DFT results

[PBEsol + SOC] SrPd2SnSi (P4/nmm): electrical resistivity along the a axis at 300 K = 23 μΩ-cm, ρc(300 K) = 78 μΩ-cm
[r2SCAN] Sr2Ni3CuSi2 (P3m1, no. 156): electrical resistivity along the a axis at 300 K = 7.2 μΩ-cm, ρc(300 K) = 410 μΩ-cm
[r2SCAN] TmCoSi2 (Cmcm, no. 63): electrical resistivity along the a axis at 300 K = 18 μΩ-cm, ρb(300 K) = 67 μΩ-cm, ρc(300 K) = 14 μΩ-cm
[r2SCAN] ZrRhIn5 (P4/mmm, no. 123): electrical resistivity along the a axis at 300 K = 17 μΩ-cm, ρc(300 K) = 34 μΩ-cm
[r2SCAN] CaGa2Al2 (I4/mmm, no. 139): electrical resistivity along the a axis at 300 K = 20 μΩ-cm, ρc(300 K) = 50 μΩ-cm
[r2SCAN] La8As4Se3S (R-3m, no. 166): electrical resistivity along the a axis at 300 K = 21 μΩ-cm, ρc(300 K) = 21 μΩ-cm
[r2SCAN] ThRuSi3 (I4mm, no. 107): electrical resistivity along the a axis at 300 K = 31 μΩ-cm, ρc(300 K) = 23 μΩ-cm
[PBEsol] L10 FeNi (P4/mmm, no. 123): electrical resistivity along the a axis at 300 K = 2.6 μΩ-cm, ρc(300 K) = 2.8 μΩ-cm [expt.: FeNi (Fm-3m): resistivity 45 μΩ cm]
[PBEsol] EuAg5 (P6/mmm, no. 191): electrical resistivity along the a axis at 300 K = 14 μΩ-cm, ρc(300 K) = 6.1 μΩ-cm
[PBEsol] TbMn6Ge6 (P6/mmm, no. 191): electrical resistivity along the a axis at 300 K = 62 μΩ-cm, ρc(300 K) = 100 μΩ-cm
[r2SCAN] CaCu4Al8 (I4/mmm, no. 139): electrical resistivity along the a axis at 300 K = 10 μΩ-cm, ρc(300 K) = 9.8 μΩ-cm
[r2SCAN] Mg3Pd (P6_3cm, no. 185): electrical resistivity along the a axis at 300 K = 13 μΩ-cm, ρc(300 K) = 13 μΩ-cm
[r2SCAN] Ca2Ni3Cu (R-3m): electrical resistivity along the a axis at 300 K = 23 μΩ-cm, ρc(300 K) = 20 μΩ-cm
[r2SCAN] LaPdAg2 (Cmcm): electrical resistivity along the a axis at 300 K = 22 μΩ-cm, ρb(300 K) = 61 μΩ-cm, ρc(300 K) = 19 μΩ-cm
[r2SCAN] Hf3C2N (Immm, no. 71): electrical resistivity along the a axis at 300 K = 11 μΩ-cm, ρb(300 K) = 10 μΩ-cm, ρc(300 K) = 12 μΩ-cm
[r2SCAN] ErNiAl4 (Cmcm, no. 63): electrical resistivity along the a axis at 300 K = 12 μΩ-cm, ρb(300 K) = 41 μΩ-cm, ρc(300 K) = 16 μΩ-cm
[PBEsol + SOC] PdTe2 (P-3m1): electrical resistivity along the a axis at 300 K = 20 μΩ-cm, ρc(300 K) = 24 μΩ-cm [expt.: resistivity 70 μΩ cm (CdI2-type, single crystal, in the basal plane, 300 K, electrical transport), resistivity 23 μΩ cm (single crystal, 295 K, electrical transport)]
[r2SCAN] BaPd2P4 (I4/mmm, no. 139): electrical resistivity along the a axis at 300 K = 40 μΩ-cm, ρc(300 K) = 82 μΩ-cm
[r2SCAN] NdAuIn (P-62m): electrical resistivity along the a axis at 300 K = 76 μΩ-cm, ρc(300 K) = 24 μΩ-cm
[r2SCAN] InTi4N3 (P6_3/mmc, no. 194): electrical resistivity along the a axis at 300 K = 72 μΩ-cm, ρc(300 K) = 60 μΩ-cm
[PBEsol] Co3Ru (P-6m2, no. 187): electrical resistivity along the a axis at 300 K = 12 μΩ-cm, ρc(300 K) = 50 μΩ-cm
[PBEsol + SOC] Sr2IrPt3Al4 (P-4m2, no. 115): electrical resistivity along the a axis at 300 K = 24 μΩ-cm, ρc(300 K) = 41 μΩ-cm
[PBEsol] MnRh4Zn3 (Pmmm, no. 47): electrical resistivity along the a axis at 300 K = 9.6 μΩ-cm, ρb(300 K) = 13 μΩ-cm, ρc(300 K) = 19 μΩ-cm
[r2SCAN] YNi12B6 (R-3m, no. 166): electrical resistivity along the a axis at 300 K = 27 μΩ-cm, ρc(300 K) = 21 μΩ-cm